ordered BaZr0.5Ti0.5O3 in P4mm (under 6 GPa pressure) was studied in r²SCAN (remark: doubtful: it includes the strain energy of another functional's geometry), where its relative enthalpy ΔH vs. the Pmm2 polymorph equals -10.10 meV/atom.
Sr2ZrSnO6 in P4/m (under biaxial strain of -0.5% in the (110) plane) was studied in PET-OMat-S (machine-learned potential), where its strain-induced change in total energy equals 0.724 meV/atom and its average in-plane normal stress (+ tensile, − compressive) equals -1.657 GPa.
SbO2 (antimony(III,V) oxide) in I4_1/amd was studied in SevenNet-0 (machine-learned potential), where its atomic volume equals 15.8 Å^3/atom. In experiments on SbO2 (Pna21), the volume is 12.81 Å³/atom (diffraction).
LaTaO4 (lanthanum orthotantalate) in P-4m2 was studied in MACE-MPA-0 (machine-learned potential), where its ΔEf equals -3.09 eV atom⁻¹.
CdZnMo2O8 in P2 (+1.6% biaxial strain in the (100) plane) was studied in PBE0@PBE, where its theoretical direct gap Eg,dir equals 4.705 eV.
Within GGA-PBE, rocksalt titanium mononitride is found to have a theoretical density of 5.364 g/cm3, an average nearest-neighbour interatomic distance of 2.124 angstrom, a lattice parameter along the a axis of 4.247 angstrom and an average distance from the Ti site to its 6 nearest neighbors of 2.124 angstrom. In experiments on it, the density is 5.4 g/cm³ (face-centred cubic, 298 K) and a = 4.24 Å (cubic, 298 K).
An isolated sheet of GaTe (gallium(II) telluride) was studied in LDA, where its electron affinity (EA) equals 3.62 eV.
TiTaRuCo in P4mm was studied in LDA (VWN), where its electronic DOS in a window of about ±0.2 eV centered on the Fermi energy equals 1.084 states/eV per atom, its average band velocity magnitude at EF equals 2.678 10⁵ m/s, its spin polarization around the Fermi energy equals -2.63 % and its maximum site-projected spin moment equals 0.741 μ_B.
Within SevenNet-l3i5 (machine-learned potential), NaAuO in P4/mmm is found to have a compression modulus of 53 GPa.
Within GGA-PBE, ordered SrZr0.5Ti0.5O3 in P4/mmm (remark: doubtful) is found to have a hole conductivity effective mass (directional harmonic mean) of 1.264 m_0.
ordered InGa0.5Al0.5O3 in P-6m2 (-4.5% biaxial strain parallel to (0001), zero out-of-plane strain) was studied in HSE06@PBE, where its theoretical band-gap energy equals 3.90 eV.
Within PET-OMAD-S (machine-learned potential), ZrSi4C5 in R3m is found to have a minimum optical phonon frequency ω_min at the Γ point (imaginary modes negative) of 45.24 cm^-1.